MgZnO2 (Pmn2_1); rigid-ion Morse (force field); V/N 12.4 Å³/atom
CdZn4S5 (I-4m2); LDA; V/N 19.6 Å³/atom
SnGeSi (P3m1), +1.2% uniaxial strain along [0001]; optB88-vdW; V/N 27.0 Å³/atom
MnGeO3 (R3c); PBE; V/N 10.4 Å³/atom [experiment: MnGeO3 (Pbca): volume 12.07 Å³/atom (diffraction)]
Hf2SnSiO8 (I-4m2), biaxially strained by +3% in the (100) plane; MACE-MPA-0+D3(BJ) (machine-learned potential); V/N 12.5 Å³/atom
millerite (NiS) (R3m), biaxially strained by -1% in the (0001) plane; PBEsol; V/N 13.0 Å³/atom [experiment: unstrained NiS (R3m): volume 13.96 Å³/atom (diffraction)]
CdMg4O5 (I-4m2); PET-OMat-S (machine-learned potential); V/N 13.1 Å³/atom
W5Mo2C7 (Cm), +2.4% uniaxial strain along [001]; PBE; V/N 10.6 Å³/atom